Simulation summary

According to r2SCAN, Al2 Mg1 Ni1 Zn2 Zr3 (Amm2) (remark: doubtful) has an electrical resistivity at 300 K of 95.4 μΩ cm. At the PBEsol level, Ni1 Se1 Te1 (Pmn2₁) shows an electrical resistivity at 300 K of 36.1 μΩ cm. According to r2SCAN, Mo1 Ru2 Ti3 (P4/mmm) has an electrical resistivity at 300 K of 14.0 μΩ cm. At the r2SCAN level, HfTaNi6 (P-6m2) shows an electrical resistivity at 300 K of 24.0 μΩ cm. According to PBEsol, Cu4 Sn2 Ti3 (P6̄2m) (remark: doubtful) has an electrical resistivity at 300 K of 161.7 μΩ cm. According to PBEsol, Cu1 Pd5 Zn2 (I4/mmm) has an electrical resistivity at 300 K of 9.6 μΩ cm. At the PBEsol level, titanium aluminide (P2₁/m) (remark: doubtful: it relaxed to a cell whose proportions differ from the given one's by over 8%) shows an electrical resistivity at 300 K of 30.8 μΩ cm. As measured, TiAl (P4/mmm) has a resistivity of 31 μΩ cm (295 K). At the PBEsol level, MoWC2 (P63/mmc) shows an electrical resistivity at 300 K of 31.4 μΩ cm. According to r2SCAN, Si6 Ta2 Ti1 (C222) has an electrical resistivity at 300 K of 14.2 μΩ cm. At the r2SCAN level, Mo2C (Pnnm) (on the lattice of Nb2C) shows an electrical resistivity at 300 K of 44.9 μΩ cm. Experimentally, unstrained Mo2C (hexagonal, P63/mmc) has a resistivity of 57 μΩ cm. At the PBEsol level, Ir7 Nb1 (Fm3̄m) (constrained to the ZrIr₇ lattice) shows an electrical resistivity at 300 K of 11.0 μΩ cm. At the r2SCAN level, Co2 Ge2 Sn1 (P3̄m1) (constrained to the Co₂GaGe₂ lattice) shows an electrical resistivity at 300 K of 31.3 μΩ cm. According to r2SCAN, ordered Ta₂W₀.₅Mo₀.₅ (P4/mmm) has an electrical resistivity at 300 K of 13.0 μΩ cm. According to PBEsol, Al1 Ni3 Sr1 Zn1 (P2/m) has an electrical resistivity at 300 K of 17.2 μΩ cm. According to PBEsol, C1 Si1 W2 (Imm2) has an electrical resistivity at 300 K of 29.9 μΩ cm. At the r2SCAN level, Au1 In5 Sc1 (P4/mmm) shows an electrical resistivity at 300 K of 30.1 μΩ cm. At the r2SCAN level, discandium carbide (I4₁/amd) (constrained to the Sc₂O lattice) (remark: doubtful) shows an electrical resistivity at 300 K of 70.2 μΩ cm. At the PBEsol level, ZrNiCuAl (P-6m2) shows an electrical resistivity at 300 K of 48.3 μΩ cm. At the r2SCAN level, Ag2 In4 Ti1 (P4/mmm) shows an electrical resistivity at 300 K of 24.0 μΩ cm. According to PBEsol, L12 PtAu₃ (Pm3̄m) has an electrical resistivity at 300 K of 4.0 μΩ cm. According to PBEsol, Cu1 Hf1 Ni2 (I4̄m2) has an electrical resistivity at 300 K of 7.2 μΩ cm. At the PBEsol level, Al3 Ba1 Pd2 (P6/mmm) (constrained to the BaCu₂Al₃ lattice) shows an electrical resistivity at 300 K of 34.6 μΩ cm. At the PBEsol level, Au1 Rh1 Zn1 Zr1 (I4̄m2) (remark: doubtful) shows an electrical resistivity at 300 K of 46.7 μΩ cm. At the PBEsol level, Ti1 W1 (Pmm2) shows an electrical resistivity at 300 K of 98.8 μΩ cm. At the PBEsol level, YN2 (C2/c) shows an electrical resistivity at 300 K of 31.1 μΩ cm. At the PBEsol level, C1 Ga1 Sc3 (P6₃/mmc) (constrained to the Sc₃GaO lattice) (remark: doubtful) shows an electrical resistivity at 300 K of 52.0 μΩ cm. At the r2SCAN level, Cu1 La1 Zn2 (R3m) shows an electrical resistivity at 300 K of 40.7 μΩ cm. According to PBEsol, PtNiB2 (Pmn21) (on the lattice of CoNiB2) has an electrical resistivity at 300 K of 21.6 μΩ cm. According to r2SCAN, Mo1 Ti1 (Amm2) has an electrical resistivity at 300 K of 32.5 μΩ cm. At the r2SCAN level, Li7 Zn1 (Fm3̄m) shows an electrical resistivity at 300 K of 18.8 μΩ cm. At the PBEsol level, Ir2 Pt1 (Immm) shows an electrical resistivity at 300 K of 7.9 μΩ cm. At the PBEsol level, Cu4 Rb1 S3 (P4/mmm) (constrained to the KCu₄S₃ lattice) shows an electrical resistivity at 300 K of 57.1 μΩ cm.